Na3Ba3Sb2Bi in P-62m, under 3 GPa pressure by HSE -> a-axis length 8.266 Å, c-axis lattice parameter 4.976 Å, mass per unit volume 5.265 g/cm3, average nearest-neighbor distance ⟨d_NN⟩ 3.298 Å, ⟨d_NN⟩ (Sb site, 9-fold coordination) 3.402 Å
tetragonal pentaerythritol (C5H12O4) by HSE06+D3 -> a-axis length 6.014 Å, c-axis lattice parameter 8.422 Å, mass per unit volume 1.485 g/cm3, average nearest-neighbor distance ⟨d_NN⟩ 1.071 Å, min. O–1NN distance 0.983 Å, maximum first-shell O–neighbour separation r_max 0.983 Å; vs experiment: a = 6.087, c = 8.496 Å (15 K, diffraction)
CdZn4S2Se3 in Imm2, -1% biaxial strain in the (100) plane by HSE -> a-axis length 4.031 Å, b-axis length 3.975 Å, c-axis lattice parameter 28.24 Å, mass per unit volume 4.954 g/cm3, average nearest-neighbor distance ⟨d_NN⟩ 2.418 Å, min. Se–1NN distance 2.446 Å
Hf2TiWCrN5 in Imm2 by GGA-PBEsol -> a-axis length 3.082 Å, b-axis length 4.327 Å, c-axis lattice parameter 15.18 Å, mass per unit volume 11.66 g/cm3, average nearest-neighbor distance ⟨d_NN⟩ 2.112 Å
Ruddlesden–Popper V2Sr3O7, under 1.5 GPa pressure by r²SCAN -> a-axis length 3.838 Å, c-axis lattice parameter 20.09 Å, mass per unit volume 5.351 g/cm3, average nearest-neighbor distance ⟨d_NN⟩ 2.083 Å, min. Sr–1NN distance 2.485 Å, maximum first-shell Sr–neighbour separation r_max 2.719 Å; vs experiment: V2Sr3O7 (tetragonal, I4/mmm) at ambient pressure: a = 3.839, c = 20.25 Å (polycrystal, powder X-ray diffraction)
SnHgCuAgSe4 in C2 by r²SCAN -> a-axis length 8.288 Å, b-axis length 12.30 Å, c-axis lattice parameter 5.860 Å, mass per unit volume 6.343 g/cm3, average nearest-neighbor distance ⟨d_NN⟩ 2.505 Å
Ta2CuSb3 in P-4m2 by r²SCAN -> a-axis length 3.755 Å, c-axis lattice parameter 8.373 Å, mass per unit volume 11.12 g/cm3, average nearest-neighbor distance ⟨d_NN⟩ 2.791 Å
Cs2H2Te in C2/c by HSE -> a-axis length 11.11 Å, b-axis length 6.302 Å, c-axis lattice parameter 10.98 Å, mass per unit volume 3.650 g/cm3, average nearest-neighbor distance ⟨d_NN⟩ 2.535 Å, conventional unit-cell parameter β 110.7 deg
PbSrF6 in R-3 by r²SCAN -> a-axis length 7.157 Å, c-axis lattice parameter 7.305 Å, mass per unit volume 6.285 g/cm3, average nearest-neighbor distance ⟨d_NN⟩ 2.160 Å
Co5IrMo2 in Amm2 by r²SCAN -> a-axis length 4.169 Å, b-axis length 5.190 Å, c-axis lattice parameter 8.896 Å, mass per unit volume 11.71 g/cm3, average nearest-neighbor distance ⟨d_NN⟩ 2.510 Å, min. Mo–1NN distance 2.480 Å
Ag2CdSnTeS2Se in Cm by HSE -> a-axis length 8.636 Å, b-axis length 8.306 Å, c-axis lattice parameter 7.519 Å, mass per unit volume 5.369 g/cm3, average nearest-neighbor distance ⟨d_NN⟩ 2.539 Å, conventional unit-cell parameter β 124.6 deg
ordered InP0.6Sb0.4 in Imm2, +3% biaxial strain parallel to (001) by r²SCAN -> a-axis length 4.485 Å, b-axis length 22.53 Å, c-axis lattice parameter 5.922 Å, mass per unit volume 5.052 g/cm3, average nearest-neighbor distance ⟨d_NN⟩ 2.627 Å, min. In–1NN distance 2.577 Å
Cs2BaPb2Te4 in C2/m by HSE -> a-axis length 20.09 Å, b-axis length 4.681 Å, c-axis lattice parameter 9.741 Å, mass per unit volume 5.421 g/cm3, average nearest-neighbor distance ⟨d_NN⟩ 3.238 Å, conventional unit-cell parameter β 117.4 deg
Cd2Ge3O8 in C2/m, uniaxially strained by -1.2% along [100] by r²SCAN -> a-axis length 10.77 Å, b-axis length 5.859 Å, c-axis lattice parameter 4.960 Å, mass per unit volume 6.399 g/cm3, average nearest-neighbor distance ⟨d_NN⟩ 1.933 Å, min. O–1NN distance 1.862 Å
AlCo2Nd2 in Immm by GGA-PBEsol (remark: doubtful) -> a-axis length 4.124 Å, b-axis length 5.416 Å, c-axis lattice parameter 8.066 Å, mass per unit volume 7.987 g/cm3, average nearest-neighbor distance ⟨d_NN⟩ 2.611 Å, min. Co–1NN distance 2.483 Å
Mo7W5 in P2/m, +1% biaxial strain parallel to (001) by r²SCAN -> a-axis length 5.527 Å, b-axis length 4.523 Å, c-axis lattice parameter 7.677 Å, mass per unit volume 13.76 g/cm3, average nearest-neighbor distance ⟨d_NN⟩ 2.717 Å, min. Mo–1NN distance 2.716 Å
W2AlNaO8 in P-3m1 by HSE -> a-axis length 5.571 Å, c-axis lattice parameter 6.378 Å, mass per unit volume 5.287 g/cm3, average nearest-neighbor distance ⟨d_NN⟩ 1.843 Å
MnCo2B4 in Immm, spins 90° spiral by GGA-PBEsol -> a-axis length 2.899 Å, b-axis length 2.951 Å, c-axis lattice parameter 12.21 Å, mass per unit volume 6.870 g/cm3, average nearest-neighbor distance ⟨d_NN⟩ 1.886 Å
RuNb7 in Im-3m by r²SCAN -> a-axis length 6.511 Å, mass per unit volume 9.039 g/cm3, average nearest-neighbor distance ⟨d_NN⟩ 2.820 Å, min. Ru–1NN distance 2.820 Å, maximum first-shell Ru–neighbour separation r_max 2.820 Å
FePd4Ni4 in C2/m, +1% biaxial strain in the (100) plane by GGA-PBEsol -> a-axis length 8.058 Å, b-axis length 3.769 Å, c-axis lattice parameter 7.845 Å, mass per unit volume 10.44 g/cm3, average nearest-neighbor distance ⟨d_NN⟩ 2.543 Å, min. Fe–1NN distance 2.589 Å
C4H7I2NS2 in Cc by r2SCAN+D3(BJ) -> a-axis length 16.11 Å, b-axis length 5.892 Å, c-axis lattice parameter 12.54 Å, mass per unit volume 2.697 g/cm3, average nearest-neighbor distance ⟨d_NN⟩ 1.408 Å, conventional unit-cell parameter β 126.7 deg; vs experiment: a = 16.121, b = 5.95, c = 13.105 Å (293 K, X-ray diffraction, on the paper's own axes)
SnIn2I4 in C2/m by GGA-PBEsol -> a-axis length 16.84 Å, b-axis length 4.490 Å, c-axis lattice parameter 9.060 Å, mass per unit volume 4.742 g/cm3, average nearest-neighbor distance ⟨d_NN⟩ 3.188 Å, conventional unit-cell parameter β 119.0 deg
AlAgS2 in Fdd2 by GGA-PBEsol -> a-axis length 7.958 Å, b-axis length 7.959 Å, c-axis lattice parameter 10.44 Å, mass per unit volume 3.995 g/cm3, average nearest-neighbor distance ⟨d_NN⟩ 2.324 Å; vs experiment: AlAgS2 (chalcopyrite, I-42d): density = 3.94 g/cm³
MgGaZn2 in Pmma, uniaxially strained by -2% along [001] by r²SCAN -> a-axis length 4.064 Å, b-axis length 4.049 Å, c-axis lattice parameter 7.910 Å, mass per unit volume 5.734 g/cm3, average nearest-neighbor distance ⟨d_NN⟩ 2.721 Å, min. Mg–1NN distance 2.814 Å
MgBa2SeO6 in Fm-3m by r²SCAN -> a-axis length 7.963 Å, mass per unit volume 6.235 g/cm3, average nearest-neighbor distance ⟨d_NN⟩ 2.062 Å
AuAgS in Ima2 by r2SCAN+D3(BJ) -> a-axis length 8.095 Å, b-axis length 8.014 Å, c-axis lattice parameter 8.218 Å, mass per unit volume 8.395 g/cm3, average nearest-neighbor distance ⟨d_NN⟩ 2.384 Å; vs experiment: AuAgS (petrovskaite): density = 9.44 g/cm³ (X-ray density)
PdSe2 in Pnnm by r2SCAN+D3(BJ) -> a-axis length 5.084 Å, b-axis length 6.141 Å, c-axis lattice parameter 3.929 Å, mass per unit volume 7.158 g/cm3, average nearest-neighbor distance ⟨d_NN⟩ 2.447 Å, d_min(Pd–any atom) 2.559 Å; vs experiment: PdSe2 (distorted pyrite-type orthorhombic, Pbca): density = 6.77 g/cm³
CaCdCu4O6 in Pmm2, +1% biaxial strain in the (001) plane by r²SCAN -> a-axis length 4.072 Å, b-axis length 10.21 Å, c-axis lattice parameter 3.494 Å, mass per unit volume 5.747 g/cm3, average nearest-neighbor distance ⟨d_NN⟩ 1.941 Å, min. O–1NN distance 1.868 Å
AuIrBa2 in R3m, +1.2% biaxial strain parallel to (0001) by r²SCAN -> a-axis length 4.652 Å, c-axis lattice parameter 25.30 Å, mass per unit volume 6.977 g/cm3, average nearest-neighbor distance ⟨d_NN⟩ 3.018 Å, min. Au–1NN distance 2.686 Å, maximum first-shell Au–neighbour separation r_max 2.686 Å
SnHgAg2Se3Te in Cm by GGA-PBEsol -> a-axis length 8.716 Å, b-axis length 8.580 Å, c-axis lattice parameter 7.483 Å, mass per unit volume 6.514 g/cm3, average nearest-neighbor distance ⟨d_NN⟩ 2.617 Å, conventional unit-cell parameter β 125.0 deg
Sc3LaO6 in Imm2, +1% biaxial strain parallel to (010) by r²SCAN -> a-axis length 5.770 Å, b-axis length 7.945 Å, c-axis lattice parameter 5.554 Å, mass per unit volume 4.823 g/cm3, average nearest-neighbor distance ⟨d_NN⟩ 2.105 Å, min. O–1NN distance 2.082 Å
C3H9ClSi in P2_1/m by HSE06+D3 -> a-axis length 6.270 Å, b-axis length 7.626 Å, c-axis lattice parameter 6.554 Å, mass per unit volume 1.152 g/cm3, average nearest-neighbor distance ⟨d_NN⟩ 1.218 Å, conventional unit-cell parameter β 91.43 deg; vs experiment: a = 6.292, b = 7.735, c = 6.745 Å (single crystal, 157 K, single-crystal X-ray diffraction, on the paper's own axes)